DFT results

LaCr(PO4)2 (P-3) by r²SCAN+U => volume 11.9 Å³ per atom
Sc3Pd3Al2 (P63/mcm) by r²SCAN => volume 17.6 Å³ per atom
PtCrGeO6 (P4_2nm) by r²SCAN => volume 9.9 Å³ per atom
Ca4Nb2O9 (P-1) by r²SCAN => volume 12.8 Å³ per atom
WFeB (Pnma) by r²SCAN => volume 10.5 Å³ per atom
La2Fe2Sn2C (C2/m) by r²SCAN => volume 21.6 Å³ per atom
ScNb4C4 (I4/m) by r²SCAN => volume 12.7 Å³ per atom
Ba3Gd2O5Br2 (I4/mmm) by r²SCAN => volume 21.8 Å³ per atom
K3Np2VSe6 (C2/m) by r²SCAN+rVV10 => volume 27.9 Å³ per atom
C3H5N5O3Zn (Cc) by r²SCAN+rVV10 => volume 9.4 Å³ per atom [measured: volume 9.62 Å³/atom (296 K, diffraction)]
Cu3V4O12 (Im-3) by r²SCAN+U => volume 9.8 Å³ per atom
MgCo3Si7 (R-3c) by r²SCAN => volume 12.7 Å³ per atom
Hf4GaSiC2 (P-6m2) by r²SCAN => volume 15.8 Å³ per atom
In2Ga3P3S3 (Pmm2) by r²SCAN => volume 23.2 Å³ per atom
Sc6Ge2As3Te (C2/m) by r²SCAN => volume 21.5 Å³ per atom
SrCa2Ag (Pnma) by r²SCAN => volume 36.8 Å³ per atom